DFT results

KTaO3 (space group Pm-3m, #221) | DFT-PBE | mean atomic volume 13.0 Å^3/atom; vs experimental value: volume = 12.69 Å³/atom (298 K, diffraction)
spinel MnO2 | r²SCAN+U | mean atomic volume 10.9 Å^3/atom; vs experimental value: MnO2 (P42/mnm): volume = 9.21 Å³/atom (diffraction)
Ag2CoCrO4 (space group P-3m1, #164) | r²SCAN+U | mean atomic volume 11.4 Å^3/atom
V2FeB4 (space group Immm, #71) | DFT-PBE | mean atomic volume 8.4 Å^3/atom
La2CdAl3 (space group Pmm2) | DFT-PBEsol | mean atomic volume 24.0 Å^3/atom
NaRhPtZn3 (space group P6/mmm) | DFT-r2SCAN | mean atomic volume 16.9 Å^3/atom
LiAg2SI (space group Fmm2, #42) | r²SCAN+rVV10 | mean atomic volume 22.7 Å^3/atom
Na7Fe3O10 (space group C2/m, #12) | r²SCAN+U | mean atomic volume 10.9 Å^3/atom
CaPt(CN)2 (space group Cmcm) | DFT-r2SCAN | mean atomic volume 17.1 Å^3/atom
Be2ZrSiN4 (space group I-42m, #121) | DFT-r2SCAN | mean atomic volume 9.6 Å^3/atom
KIBr2 (space group Pnma) | r²SCAN+rVV10 | mean atomic volume 34.0 Å^3/atom
V2Ni21B6 (space group Fm-3m, #225) | DFT-r2SCAN | mean atomic volume 9.5 Å^3/atom
CsKBa2F6 (space group P21/m) | DFT-r2SCAN | mean atomic volume 21.4 Å^3/atom
LuCoC (space group P4_2/mmc, #131) | DFT-r2SCAN | mean atomic volume 14.2 Å^3/atom
Cs2AgInCl6 double perovskite (space group Fm-3m) | DFT-PBE | mean atomic volume 30.3 Å^3/atom; vs experimental value: volume = 28.68 Å³/atom (213 K, diffraction)
Ag3AsS4 (space group I-42m, #121) | r²SCAN+rVV10 | mean atomic volume 22.3 Å^3/atom; vs experimental value: Ag3AsS4 (Pmn21): volume = 22.33 Å³/atom (diffraction)